orthorhombic SiP2 (Pnma): theory against experiment

Direct gap. Calculations give 1.28 eV with rVV10, 1.62 eV with r²SCAN, 1.53 eV with r²SCAN+rVV10, 1.55 eV with EV93, 1.53 eV with r²SCAN+D3(BJ), 2.09 eV with HSE, 2.00 eV with HSE06+D3(BJ), 1.17 eV with LDA, 1.20 eV with PBEsol+D3(BJ) and 2.34 eV with HISS. Measurements give 2.26 eV (smallest direct gap, orthorhombic layered, polarisation-resolved reflectance contrast).

Band gap. Calculations give 2.27 eV with HISS, 1.50 eV with r²SCAN+D3(BJ), 1.13 eV with LDA, 1.53 eV with EV93, 2.09 eV with HSE, 1.17 eV with PBEsol+D3(BJ), 2.25 eV with DD-RSH-CAM, 1.51 eV with r²SCAN+rVV10, 1.62 eV with r²SCAN, 1.25 eV with rVV10 and 1.98 eV with HSE06+D3(BJ). Experiment gives 2.06 eV (optical gap, 5.5 K, A-exciton photoluminescence).